formula	symmetry	case	measured	method	remark	result
CuPt-ordered In2AsSb	R3m	-	-	DFT-PBEsol	-	lattice constant a 4.460 Å; lattice constant c 21.88 Å
rhombohedral magnesium oxide (MgO2)	No. 166	(11-20) slab, 6.3 Å thick film	-	HSE06@PBE	-	electron affinity 1.74 eV
monoclinic lanthanum scandium tantalum oxide (LaScTa2O8)	No. 8	-	-	DFT-r2SCAN	doubtful: it includes the strain energy of another functional's geometry	energy of formation -3.44 eV per atom
rhombohedral PbSnSTe	No. 160	(11-20) slab, 4.3 Å thick film	-	PW91	doubtful: it includes the strain energy of another functional's geometry	surface energy 0.13 J/m²
ZrSe3	P21/m	neutral Se interstitial, 32-atom cell, Se-rich	-	DFT-r2SCAN	doubtful: it includes the strain energy of another functional's geometry	defect formation energy 2.32 eV
monoclinic W2MoS3Se3	No. 8	2D sheet, 1 ML	-	PBE0@PBE	-	calculated smallest direct gap 2.951 eV
MgCdHgTe3	P3m1	P substituting for Te (next to 4 Mg), 1 in 24	-	DFT-PBE	-	calculated widest gap near the Fermi level 0.453 eV; calculated gap between filled and empty levels 0.000 eV
hexagonal NbSiC2	No. 186	(10-10) slab, 5.5 Å thick film	-	DFT-PBE	-	density of states within about 0.2 eV of the Fermi level 0.467 states/eV per atom
layered alpha-LiAlO2	-	(11-20) slab, 9.8 Å thick film	-	DFT-PBEsol	-	ionization potential 5.81 eV
HfTa3WC5	Imm2	-	-	DFT-PBEsol	-	density 14.53 g/cm³; mean distance to the nearest neighbour 2.209 Å; lattice constant a 3.144 Å; lattice constant b 4.453 Å; lattice constant c 15.76 Å; mean distance from Ta to its 6 nearest neighbours 2.224 Å
rhombohedral ordered ZnS0.5Se0.5	No. 160	neutral Se-on-S antisite, 28-atom supercell, referenced to the pure elements	-	SevenNet-0 (machine-learned potential)	-	defect formation energy 0.16 eV
B2 CoAl	Pm-3m	(110) surface, 12.0 Å film	-	DFT-PBEsol	-	surface energy 2.41 J/m²
orthorhombic osmium platinum oxide (OsPtO4)	No. 65	(010) slab, 12.9 Å thick film	-	AM05	-	work function 6.19 eV
trigonal Fe-Pt-Ni compound FePtNi	No. 156	Cu incorporated on the Pt sublattice, 25% Cu substitution	-	DFT-PBEsol	-	lattice constant a 2.603 Å; lattice constant c 6.238 Å; mean distance from the doped site to its 12 nearest neighbours 2.610 Å; change in volume per atom -3.143 %
orthorhombic Ag3Sn	-	-	formation enthalpy -18.76 kJ/mol (298.15 K, solid-state EMF at 327-427 K)	DFT-PBE	-	energy of formation -0.02 eV per atom
orthorhombic ordered AlP0.6As0.4	No. 44	-	-	PET-MAD-S 1.6 (machine-learned potential)	-	shear modulus (Hill average) 44.43 GPa; Young's modulus (Hill average) 111.1 GPa; Poisson's ratio (Hill average) 0.250; Vickers hardness (empirical estimate) 6.710 GPa; longitudinal speed of sound in a polycrystal 6.751 km/s; transverse speed of sound in a polycrystal 3.898 km/s
modderite (CoAs)	-	(010) slab, 5.2 Å thick film	-	DFT-PBE	-	surface energy 1.29 J/m²
TiO2	Pnma	(001) surface, 9.1 Å film	TiO2 (rutile, P42/mnm): electron affinity 3.9 eV (approximate)	DFT (LDA)	-	electron affinity 4.49 eV
orthorhombic scandium gallium aluminum nitride (ScGaAlN3)	No. 44	(010) slab, 8.8 Å thick film	-	DFT-HSE06	-	calculated smallest direct gap 3.189 eV
trigonal zirconium osmium phosphide (ZrOsP)	No. 157	Se incorporated on the P sublattice (next to 6 Os and 3 Zr), 1/9 substitution	-	DFT-r2SCAN	-	lattice constant a 6.417 Å; lattice constant c 3.924 Å; mean distance from the doped site to its 9 nearest neighbours 2.636 Å; change in volume per atom 1.214 %
tetragonal lithium scandium indium oxide (Li2ScInO4)	No. 119	(100) slab, 4.2 Å thick film	-	DFT-HSE06	-	calculated smallest direct gap 4.104 eV
orthorhombic ordered Cs0.5Rb0.5O	No. 44	(100) slab, 4.2 Å thick film	-	HSE06@PBE	-	calculated smallest direct gap 2.369 eV
tetragonal Ti4CN3	No. 123	neutral N monovacancy (site 2 of 2), 32-atom simulation cell	-	DFT-PBE	-	density of states within about 0.4 eV of the Fermi level 0.386 states/eV per atom
LiOH	-	neutral H vacancy in a sheet, 24-atom cell	-	DFT-r2SCAN	doubtful	ionization potential 5.72 eV